Simulation summary

DFT (PBEsol) gives As_{Mg} in akimotoite (magnesium metasilicate) (on 1 of 8 sublattice sites) a calculated largest spacing between adjacent energy levels near the Fermi level of 3.494 eV and a calculated energy gap between occupied and unoccupied states of 0.000 eV. Experimentally, undoped MgSiO3 (enstatite, Pbca) has a band gap of 8.8 eV (300 K, normal-incidence specular reflectance). r2SCAN meta-GGA predicts that Cl_{Se} in monoclinic AgYSSe in P21 (on 1 of 8 sublattice sites) has a calculated largest spacing between adjacent energy levels near the Fermi level of 1.522 eV and a calculated energy gap between occupied and unoccupied states of 0.000 eV. HSE06 hybrid DFT predicts that Pb_{Bi} in orthorhombic BiSc2LaO6 in Pmm2 (on 1 of 4 sublattice sites) has a calculated largest spacing between adjacent energy levels near the Fermi level of 4.016 eV and a calculated energy gap between occupied and unoccupied states of 0.000 eV. TASK predicts that beta-TaNO in P21/c has a calculated largest spacing between adjacent energy levels near the Fermi level of 2.783 eV and a calculated energy gap between occupied and unoccupied states of 2.783 eV. As measured, it has a band gap of 2.4 eV. r2SCAN meta-GGA gives HgZnSe2 in Pmn21 a calculated largest spacing between adjacent energy levels near the Fermi level of 0.339 eV and a calculated energy gap between occupied and unoccupied states of 0.339 eV. HLE16 gives monoclinic ordered Sc0.125In0.375Ga0.5N in Pm a calculated largest spacing between adjacent energy levels near the Fermi level of 1.568 eV and a calculated energy gap between occupied and unoccupied states of 1.568 eV. HSE06+D3(BJ) predicts that Be_{Ga} in beta-gallium monoselenide (dopant: Be, 25%) has a calculated largest spacing between adjacent energy levels near the Fermi level of 0.531 eV and a calculated energy gap between occupied and unoccupied states of 0.000 eV. As measured, undoped GaSe (P63/mmc) has a band gap of 2.0 eV. MS1 predicts that V_{B}⁰ (site 3 of 5) in monoclinic Ga2B5N6As in Cm (42-atom simulation cell) has a calculated largest spacing between adjacent energy levels near the Fermi level of 0.294 eV and a calculated energy gap between occupied and unoccupied states of 0.000 eV. DFT-LDA gives W substituting for Al in YAlO3 in Pnma (1 in 8) a calculated largest spacing between adjacent energy levels near the Fermi level of 3.231 eV and a calculated energy gap between occupied and unoccupied states of 0.639 eV. r2SCAN meta-GGA gives Cd_{I}⁰ (3-fold site) in triclinic CdSb6S8I4 in P-1 (38-atom simulation cell) a calculated largest spacing between adjacent energy levels near the Fermi level of 0.896 eV and a calculated energy gap between occupied and unoccupied states of 0.000 eV. HSEsol gives P_{O} (3-fold site) in rhombohedral PrC3O6H3 in R3m (on 1 of 12 sublattice sites) (remark: doubtful) a calculated largest spacing between adjacent energy levels near the Fermi level of 1.742 eV. GW (G₀W₀@HSE06) gives orthorhombic ordered Ga0.25Al0.75P0.25As0.75 in Pmm2 a calculated largest spacing between adjacent energy levels near the Fermi level of 1.906 eV and a calculated energy gap between occupied and unoccupied states of 1.906 eV. DD-r²SCANH gives BaTeS3 in Pnma a calculated largest spacing between adjacent energy levels near the Fermi level of 3.190 eV and a calculated energy gap between occupied and unoccupied states of 3.190 eV. HSE06 hybrid DFT gives O_{i}⁰ in rhombohedral Al2InBP4 in R3m (32-atom simulation cell) a calculated largest spacing between adjacent energy levels near the Fermi level of 0.699 eV and a calculated energy gap between occupied and unoccupied states of 0.699 eV. mTASK predicts that Na substituting for In in InNbO4 in P2/c (1 in 4) has a calculated largest spacing between adjacent energy levels near the Fermi level of 3.683 eV and a calculated energy gap between occupied and unoccupied states of 0.000 eV. PBEsol0 gives triclinic KAsS3 in P1 a calculated largest spacing between adjacent energy levels near the Fermi level of 3.519 eV and a calculated energy gap between occupied and unoccupied states of 3.519 eV.